{"formula": "InCdLiSe3", "sg": "Cm, #8", "case": "(010) face, 8.4 Å film", "xc": "hybrid DFT (HSE06)", "calculated minimum direct energy gap [eV]": 2.697}
{"formula": "Al2GaZr", "sg": "I4/mmm, #139", "case": "point defect Sn_Ga, 1 in 9", "xc": "mBEEF", "mean density of states in a window of roughly ±0.4 eV centred on EF [states/eV per atom]": 0.312}
{"formula": "CuAuRh2Sc4", "sg": "R-3m, #166", "case": "(10-10) face, 6.6 Å film", "xc": "DFT (PBEsol)", "calculated Eg [eV]": 0.0}
{"formula": "Cd8Mg2S6Te3Se", "sg": "Pm, #6", "xc": "hybrid DFT (HSE06)", "calculated Eg [eV]": 1.3}
{"formula": "MnCaF6", "sg": "C2/m, #12", "case": "(100) face, 3.9 Å film", "xc": "DFT (PBEsol)", "total magnetic moment per atom [μB/atom]": 0.4}
{"formula": "Ag4SiSe4", "sg": "Cm, #8", "case": "(010) face, 17.6 Å film", "xc": "MS-PBEl", "remark": "doubtful: it includes the strain energy of another functional's geometry", "surface energy γ [J/m^2]": 0.1}
{"formula": "Sc4CN", "sg": "C2/m", "xc": "DFT (PBEsol)", "minimum optical phonon frequency ω_min at the Γ point (imaginary modes negative) [cm^-1]": 194.3}
{"formula": "HgAg4Ge2S7", "sg": "Cc, #9", "case": "point defect O_S (site 2 of 7), 1 in 14", "xc": "hybrid DFT (HSE06)", "calculated largest energy gap near the Fermi level [eV]": 1.551, "calculated occupied-unoccupied gap [eV]": 1.551}
{"formula": "BaCaS2", "sg": "P63/mmc", "case": "(11-20) surface, 10.4 Å film", "xc": "hybrid DFT (HSE06)", "ionization potential (IP) [eV]": 4.4}
{"formula": "VMgN2", "sg": "R-3m, #166", "case": "(11-20) face, 5.8 Å film", "xc": "r²SCAN+D3(BJ)-ATM", "mean density of states in a window of roughly ±0.2 eV centred on EF [states/eV per atom]": 0.211, "spin polarization near EF [%]": 97.85, "maximum atom-resolved spin moment [Bohr magnetons]": 0.870}
{"formula": "GaN", "sg": "P-6m2, #187", "xc": "rev-vdW-DF2", "second-order elastic constant C44 [GPa]": 15.24, "Poisson's ratio (Hill)": 0.289, "experiment": "GaN (P63mc): Poisson's ratio = 0.255 (isotropic average of measured elastic constants)"}
{"formula": "Cu3LiCl4", "sg": "I-42m, #121", "xc": "PET-OMAD-S (machine-learned potential)", "compression modulus [GPa]": 47}